DFT results

* Co2HfSi2 (cobalt hafnium silicide) (I4/mmm), -1% biaxial strain in the (110) plane: HLE17 mean density of states in a window of roughly ±0.2 eV centred on E_F 0.554 states/eV per atom
* tetrataenite (NiFe), +1.5% biaxial strain in the (110) plane: r2SCAN meta-GGA atomic volume 11.2 A^3/atom [experiment: unstrained NiFe (P4/mmm): volume 11.49 Å³/atom (diffraction)]
* Na4Au2PSb (Amm2): r2SCAN meta-GGA mass density 5.621 g/cm3, average nearest-neighbor distance 2.756 Å, lattice parameter a 5.780 Å, b 8.977 Å, lattice parameter c 7.271 Å, mean distance between the gold site and the 4 closest atoms 2.715 Å
* Y2Ir3Zn (R-3m): N12 atomic volume 17.5 A^3/atom
* ZnSnTeO6 (P312): DFT (PBEsol) softest optical mode frequency at q = 0 (negative if unstable) 100.2 cm-1, ⟨ε_∞⟩ 4.559, isotropically averaged refractive index n(λ → ∞) 2.135
* Y2RuAgC (yttrium ruthenium silver carbide) (P4/mmm): DFT (PBEsol) mean density of states in a window of roughly ±0.2 eV centred on E_F 0.463 states/eV per atom
* LaCo2Ga2B (lanthanum cobalt gallium boride) (P4/mmm), +1.12% shear strain between [100] and [001]: HSE06 hybrid DFT calculated energy gap 0.00 eV
* Ta-Cu-Al compound TaCuAl (Imma): optB88-vdW calculated energy gap 0.00 eV